DFT-PBE predicts that gamma-TiH in P4$_2$/mmc has a formation energy per atom of -0.37 eV per atom. vdW-DF gives Bi$_2$YScO$_6$ in P3m1 (remark: doubtful: it includes the strain energy of another functional's geometry) a formation energy per atom of -2.40 eV per atom. AM05 gives NiCu$_4$ in R-3m (remark: doubtful: it includes the strain energy of another functional's geometry) a formation energy per atom of 0.00 eV per atom. DFT-PBE gives ScTaO$_4$ in P-4m2 a formation energy per atom of -3.03 eV per atom. rVV10 gives WMo$_3$S$_4$Te$_4$ in P3m1 a formation energy per atom of -0.45 eV per atom. DFT (LDA) predicts that HfZrBr$_4$Cl$_4$ in P2 (remark: doubtful: it includes the strain energy of another functional's geometry) has a formation energy per atom of -1.87 eV per atom. PET-OMat-S (machine-learned potential) predicts that Li$_4$Mn$_4$PAs$_3$ in P4mm has a formation energy per atom of -0.53 eV per atom. DFT-PBE gives HfPtSi in Pnma (remark: doubtful: it includes the strain energy of another functional's geometry) a formation energy per atom of -1.07 eV per atom. DFT-PBE gives LuV$_4$Sn$_2$ in Pnnm a formation energy per atom of -0.03 eV per atom. PW91 gives NiAs-type NiTe (remark: doubtful: it includes the strain energy of another functional's geometry) a formation energy per atom of -0.18 eV per atom. When NiTe (P63/mmc) is measured, the formation enthalpy is -38 kJ/mol (298 K). MACE-MPA-0 (machine-learned potential) predicts that BaMgC$_2$O$_6$ in R-3m (relaxed from the R32 structure) has a formation energy per atom of -2.33 eV per atom. As measured, BaMgC2O6 (R-3m) has a formation enthalpy of -2.437 eV/atom (powder, 298.15 K, temperature dependence of the solubility product). DFT-PBE predicts that HgBi$_3$ in I4/mmm has a formation energy per atom of 0.11 eV per atom. DFT-PBE gives YInAlN$_3$ in P2$_1$ a formation energy per atom of -0.96 eV per atom. DFT-PBE gives RbAuSe in Cmcm a formation energy per atom of -0.76 eV per atom. PET-OMAD-S (machine-learned potential) predicts that YSc4InN6 in C2/m has a formation energy per atom of -1.65 eV per atom. PBE+U predicts that orthorhombic NiCdKF₆ in Imma has a formation energy per atom of -2.41 eV per atom.